First-principles data

When LaPdBi [F-43m] is calculated with r2SCANh, the aggregate shear modulus is 36.5 GPa, the isotropic Young's modulus is 94.7 GPa, the isotropic Poisson ratio ν is 0.297, the C11 is 138 GPa, the C12 is 47.7 GPa and the C13 is 47.7 GPa. Measurements on it find a Young's modulus of 83 GPa (half-Heusler, polycrystal, spark plasma sintered, PEM).
We ran hybrid DFT (HSE06) on sylvanite AgAuTe4 and found that its aggregate shear modulus is 17.6 GPa, its isotropic Young's modulus is 43.8 GPa, its isotropic Poisson ratio ν is 0.245, its C11 is 58.0 GPa, its C12 is 20.8 GPa and its C13 is 19.6 GPa.
When perovskite KNiF3 [Pm-3m] is calculated with r2SCAN+D3, the aggregate shear modulus is 48.1 GPa, the isotropic Young's modulus is 123 GPa, the isotropic Poisson ratio ν is 0.278, the C11 is 178 GPa, the C12 is 49.3 GPa and the C13 is 49.3 GPa. As measured, it has a shear modulus of 45.6 GPa (VRH average of elastic constants of Rousseau et al.) and a Poisson's ratio of 0.273 (perovskite, 298 K, Hill average of measured single-crystal constants, ultrasonic pulse).
When diamond-cubic germanium is calculated with DFT (PBEsol), the aggregate shear modulus is 48.5 GPa, the isotropic Young's modulus is 117 GPa, the isotropic Poisson ratio ν is 0.210, the C11 is 115 GPa, the C12 is 43.9 GPa and the C13 is 43.9 GPa. In experiments on it, the shear modulus is 54.8 GPa, the Young's modulus is 132 GPa, the Poisson's ratio is 0.278 (diamond cubic, 125 to 375 K), the C11 is 129 GPa (diamond) and the C12 is 48.26 GPa.
We ran HSE06+D3 on orthorhombic cesium lead bromide and found that its aggregate shear modulus is 6.82 GPa, its isotropic Young's modulus is 18.3 GPa, its isotropic Poisson ratio ν is 0.339, its C11 is 31.4 GPa, its C12 is 14.0 GPa and its C13 is 18.1 GPa. In experiments on it, the Young's modulus is 15.8 GPa.
We ran PBE0 on dicalcium nitride (Ca2N) [R-3m] and found that its aggregate shear modulus is 15.6 GPa, its isotropic Young's modulus is 41.0 GPa, its isotropic Poisson ratio ν is 0.312, its C11 is 108 GPa, its C12 is 30.4 GPa and its C13 is 4.7 GPa.
We ran DFT (r2SCAN) on wolframite-type indium niobate and found that its aggregate shear modulus is 68.2 GPa, its isotropic Young's modulus is 182 GPa, its isotropic Poisson ratio ν is 0.333, its C11 is 268 GPa, its C12 is 150 GPa and its C13 is 153 GPa.
When Na2Mg(CO3)2 [R-3] is calculated with vdW-DF3-opt2, the aggregate shear modulus is 39.9 GPa, the isotropic Young's modulus is 102 GPa, the isotropic Poisson ratio ν is 0.272, the C11 is 180 GPa, the C12 is 48.5 GPa and the C13 is 33.5 GPa.
When manganese bismuth telluride (Bi2MnTe4) [R-3m] is calculated with PBE+U, the aggregate shear modulus is 10.1 GPa, the isotropic Young's modulus is 24.6 GPa, the isotropic Poisson ratio ν is 0.216, the C11 is 54.7 GPa, the C12 is 16.7 GPa and the C13 is 6.2 GPa.
When Mg10Si3O14(OH)4 [Pnn2] is calculated with AM05, the aggregate shear modulus is 90.0 GPa, the isotropic Young's modulus is 222 GPa, the isotropic Poisson ratio ν is 0.234, the C11 is 258 GPa, the C12 is 63.2 GPa and the C13 is 88.0 GPa. Experimentally, Mg10Si3O14(OH)4 (superhydrous B, Pnnm) has a shear modulus of 96.99 GPa (Hill average of single-crystal elastic constants) and a Poisson's ratio of 0.24 (Hill average of single-crystal elastic constants).
When hexagonal holmium manganite [P6_3cm] is calculated with vdW-DF-cx, the aggregate shear modulus is 72.9 GPa, the isotropic Young's modulus is 191 GPa, the isotropic Poisson ratio ν is 0.310, the C11 is 223 GPa, the C12 is 114 GPa and the C13 is 132 GPa.
When V2GeC MAX phase is calculated with DFT (r2SCAN), the aggregate shear modulus is 107 GPa, the isotropic Young's modulus is 271 GPa, the isotropic Poisson ratio ν is 0.263, the C11 is 294 GPa, the C12 is 126 GPa and the C13 is 144 GPa.